HSE06@PBE predicts that plumbous fluoride (Fm-3m, No. 225) has a theoretical E_gap of 5.7 eV. Experimentally, it has a band gap of 5.0 eV (cubic).

r²SCAN gives NbMoN2 (P-3m1, No. 164) (uniaxially strained by -4.5% along [0001], zero transverse strain) an average DOS within approximately ±0.2 eV of the Fermi level of 0.367 states/eV per atom, an average vF of 6.300 10⁵ m/s and a uniaxial stress (+ tensile, − compressive) of -40.59 GPa.

LDA gives ordered SrZr0.5Ti0.5O3 (P4/mmm, No. 123) an average volume per atom of 13 Å³/atom.

GGA-PBEsol gives Nb6InSi (Pm-3) a formation energy from the elements of -0.2 eV atom⁻¹.

GFN1-xTB (tight binding) predicts that zinc-blende BP (F-43m) (-3% uniaxial strain along [110]) has a theoretical smallest valence-to-conduction band gap at the same k-point of 2.797 eV. When BP (F-43m) is measured, the smallest direct gap is 4.25 eV (film, photo- and electroreflectance).

LDA gives In2SSe2 (P-3m1, No. 164) (remark: doubtful: the gap is so narrow that the bands may be crossed or inverted) a theoretical E_gap of 0.1 eV.

revTPSS predicts that HfMoN2 (P-3m1) has a theoretical E_gap of 0.0 eV.

GGA-PBE predicts that NaAgSc2Te4 (P4/mmm, No. 123) has a C33 of 110.1 GPa, a C44 of 17.07 GPa, a νH of 0.301, a polycrystalline longitudinal elastic wave velocity vl of 3.825 km s⁻¹, a transverse acoustic velocity vT in polycrystalline form of 2.042 km s⁻¹ and a θD^el of 226.7 K.

PBE+U predicts that YCrTeO6 (P-31c, No. 163) has an average volume per atom of 13 Å³/atom.

GGA-PBEsol gives ordered Hf0.5Ti0.5VN2 (P2/m, No. 10) (+3% equibiaxial strain in (001)) an average DOS within approximately ±0.2 eV of the Fermi level of 0.562 states/eV per atom, a strain energy of 26.53 meV/atom and an average in-plane stress (tensile positive) of 14.77 GPa.

LDA predicts that PbSiPAs (R3m, No. 160) (2 GPa) has an average vF of 10.77 10⁵ m/s.

GGA-PBEsol predicts that HfVS4 (P-4m2, No. 115) has an average volume per atom of 18 Å³/atom.

PBEsol+D3 gives InGaAlAs3 (Cm, No. 8) a theoretical E_gap of 0.7 eV.

PBE+U predicts that MnIn2O4 (Fd-3m, No. 227) (-0.75% equibiaxial strain in (001)) has a net magnetization of 0.0 μB/atom.

revPBE predicts that EuGe2-type barium silicide has a lowest zone-centre optic mode frequency (negative when imaginary) of 130.3 cm^-1.

GGA-PBEsol gives a sheet of GaS (on the lattice of GaSe) an IP of 6.1 eV.

GGA-PBEsol gives MgZn2Se3 (P3m1) a theoretical smallest valence-to-conduction band gap at the same k-point of 1.420 eV.

HSE predicts that cubic potassium hexabromostannate(IV) (Fm-3m, No. 225) has a theoretical smallest valence-to-conduction band gap at the same k-point of 2.276 eV.

RPBE gives Rb3Na2Br5 (I4/mmm) a me* of 0.42 m_0.

GGA-PBE predicts that Pb3CdSe4 (C2/m, No. 12) (-1.5% equibiaxial strain in (100)) has a hole effective mass mh* harmonically averaged over directions of 0.246 m_0, a strain energy of 2.876 meV/atom and an average in-plane stress (tensile positive) of -1.089 GPa.

SevenNet-l3i5 (machine-learned potential) gives Mg4InNbO8 (I-4, No. 82) a formation energy from the elements of -2.3 eV atom⁻¹.

PET-OMat-S (machine-learned potential) gives a sheet of In2S3 (remark: without LO-TO splitting) a highest Γ-point phonon frequency of 284 cm^-1.

GGA-PBE gives RuIrCo2 (C2/m) a formation energy from the elements of 0.1 eV atom⁻¹.

rev-vdW-DF2 gives indium mononitride (F-43m, No. 216) a G_Hill of 50.49 GPa, a Hill-averaged Young's modulus of 133.7 GPa, a relative energy vs. the wurtzite polymorph of 8.60 meV/atom, a νH of 0.324, a Vickers hardness HV from an empirical formula of 7.624 GPa and a polycrystalline longitudinal elastic wave velocity vl of 5.357 km s⁻¹. Measurements on InN (P63mc) find a Vickers hardness of 11.2 GPa.

MACE-MPA-0 (machine-learned potential) gives tistarite (dititanium trioxide) (+1% equibiaxial strain in (10-10), other strain components zero) a strain energy of 2.816 meV/atom and an average in-plane stress (tensile positive) of 4.166 GPa.

rev-vdW-DF2 gives FeNiSSe (Pmm2, No. 25) a formation energy from the elements of -0.4 eV atom⁻¹.

PBE+D3(BJ) gives WSeTe (P6_3mc, No. 186) (uniaxially strained by -1% along [11-20]) a lowest zone-centre optic mode frequency (negative when imaginary) of 27.59 cm^-1.

GGA-PBE predicts that Au4V2O7 (P-3m1, No. 164) has a ρ_calc of 8.892 g/cm³, a mean distance to the closest neighbouring atom of 1.980 angstrom, a unit cell dimension a of 5.507 angstrom, a c-axis lattice parameter of 7.122 angstrom and a first-shell ⟨d⟩ at the Au site of 2.709 angstrom.

GGA-PBEsol predicts that SrHfO3 (Pm-3m) (on the lattice of SrTiO3) (remark: doubtful) has a lowest zone-centre optic mode frequency (negative when imaginary) of -121.5 cm^-1.

HSE gives GeSc2Sb2Te7 (P-3m1) (remark: doubtful: the gap is so narrow that the bands may be crossed or inverted) a theoretical E_gap of 0.1 eV.

LAK gives WGeSi (I4mm, No. 107) (+1.5% equibiaxial strain in (001)) an average volume per atom of 15 Å³/atom.

r²SCAN predicts that LaYV2O8 (I-4m2, No. 119) has a theoretical smallest valence-to-conduction band gap at the same k-point of 3.333 eV.